Simulation summary

## Pb$_{2}$Ru$_{2}$O$_{5}$ (P4/mmm)
MACE-MPA-0 (machine-learned potential) results
volume: 13.9 Å³ per atom

## TaNb4N5 (P-6m2), +2% uniaxial strain along [11-20]
PET-OMat-S (machine-learned potential) results
volume: 11.2 Å³ per atom

## antiperovskite Na$_{3}$OCl
LDA results
volume: 16.9 Å³ per atom
experimental value: volume = 18.18 Å³/atom (diffraction)

## rock-salt ScN (Fm-3m), +0.5% uniaxial strain along [001]
PET-MAD-S 1.6 (machine-learned potential) results
volume: 11.3 Å³ per atom
experimental value: unstrained ScN (Fm-3m): volume = 10.94 Å³/atom (diffraction)

## 4H diamond (C) (P63/mmc)
PBE results
volume: 5.7 Å³ per atom
experimental value: C (Fd-3m): volume = 5.67 Å³/atom (diffraction)

## Ti$_{3}$TaIrCu$_{5}$ (Amm2), under 8 GPa
vdW-DF-C09 results
volume: 13.2 Å³ per atom

## MgZnNBr (R3m)
PBE+D3(BJ) results
volume: 14.8 Å³ per atom

## ordered AlAs$_{0.25}$Sb$_{0.75}$ (Amm2)
SCAN results
volume: 27.7 Å³ per atom

## InGaPAs (R3m)
MACE-MPA-0 (machine-learned potential) results
volume: 25.2 Å³ per atom

## sodalite-type tetracalcium trialuminate, -3% (001) biaxial strain
rigid-ion Morse (force field) results
volume: 14.3 Å³ per atom
experimental value: unstrained Ca4Al6O13 (I-43m): volume = 15.12 Å³/atom (diffraction)

## ordered Hf$_{0.5}$Zr$_{0.5}$O$_{2}$ (Pc)
PBEsol results
volume: 11.5 Å³ per atom

## HfZrTiN$_{3}$ (Imm2), -2% (001) biaxial strain
PBE results
volume: 10.9 Å³ per atom

## hcp copper
EAM (force field) results
volume: 11.8 Å³ per atom
experimental value: Cu (Fm-3m): volume = 11.58 Å³/atom (diffraction)

## RuCoPtAl$_{3}$ (P4mm)
PET-OMat-S (machine-learned potential) results
volume: 13.3 Å³ per atom

## CdZnAsCl (R3m)
PET-OMAD-S (machine-learned potential) results
volume: 25.5 Å³ per atom

## HfIr$_{2}$TiO$_{8}$ (Pm), under 8 GPa
MACE-MPA-0 (machine-learned potential) results
volume: 11.0 Å³ per atom

## CoAg3Cu2Sn6 (P-3m1), +2% uniaxial strain along [11-20]
PBEsol results
volume: 20.0 Å³ per atom

## LaOBiS$_{2}$ (P4/nmm)
PBE+D3(BJ) results
volume: 22.5 Å³ per atom

## MgHgZnTe$_{3}$ (C222)
SevenNet-l3i5+D3(BJ) (machine-learned potential) results
volume: 32.1 Å³ per atom

## CoAl3Cu2 (P4mm), at 1.5 GPa
PBE results
volume: 13.5 Å³ per atom

## Co2PtAl4 (Cm)
r2SCAN results
volume: 13.1 Å³ per atom

## In$_{4}$AlGa$_{3}$P$_{6}$As$_{2}$ (Pm), -1.6% (001) biaxial strain
PBE results
volume: 23.7 Å³ per atom

## FePtPdNi (Pmmm)
EAM (force field) results
volume: 12.9 Å³ per atom

## LuScTa2O8 (I-4)
PBE results
volume: 11.6 Å³ per atom